Calculated properties

Al₄PAs₃ (C2/m) was studied in DFT-r2SCAN, where its crystal density equals 4.279 g/cm^3, its average distance from each atom to its closest neighbor equals 2.565 Å, its length of lattice vector a equals 12.28 Å, its b-axis length equals 3.666 Å, its unit-cell edge length c equals 6.364 Å and its lattice angle β of the conventional cell equals 99.94 deg. scheelite-type ScVO₄ was studied in DFT-HSE06, where its theoretical minimum direct band gap equals 3.979 eV. Measurements on ScVO4 (I41/amd) find an optical gap of 3.49 eV (77 K, lowest band of the luminescence excitation spectrum). Within rev-vdW-DF2, W₂S₃Te (P3m1) (+1% [112̄0] uniaxial strain) is found to have a theoretical minimum direct band gap of 0.930 eV. Within DFT-r2SCAN, CaMg₂Se₃ (Immm) is found to have a theoretical energy band gap of 2.94 eV. MnHgSe₂ (R3̄m) was studied in DFT-HSE06, where its mean atomic volume equals 25.6 Å³/atom. Ta₂GaC MAX phase (P6₃/mmc) was studied in revTPSS, where its density of states within about 0.2 eV of the Fermi energy equals 0.369 states/eV per atom. Mo₄RhPt₃ (Amm2) was studied in r2SCAN+SOC, where its heat of formation equals -0.32 eV per atom. Within SCAN0, ScTaO₄ (I4₁md) is found to have a theoretical minimum direct band gap of 6.140 eV. MgAu₂Al (Cm) was studied in DFT-HSE06, where its density of states within about 0.2 eV of the Fermi energy equals 0.193 states/eV per atom and its Fermi-surface average of v_F equals 11.97 10⁵ m/s. Hg₂STe (P4̄m2) (+2% (001) biaxial strain) was studied in DFT-PBEsol, where its mean atomic volume equals 30.2 Å³/atom. MgAl₂TiO₆ (R3̄) was studied in PET-OMat-S (machine-learned potential), where its G_VRH equals 85.14 GPa, its Hill-averaged Young's modulus equals 210.7 GPa, its elastic constant C11 equals 371.5 GPa, its elastic constant C12 equals 102.2 GPa, its elastic constant C13 equals 41.31 GPa and its elastic constant C33 equals 183.2 GPa. Within DFT-PBEsol, Sn₄Ge₇Si (P3m1) (-3% equibiaxial strain in (0001), other strain components zero) (remark: doubtful) is found to have a density of states within about 0.4 eV of the Fermi energy of 0.191 states/eV per atom and an energy difference ΔE with respect to the unstrained lattice of 21.94 meV per atom.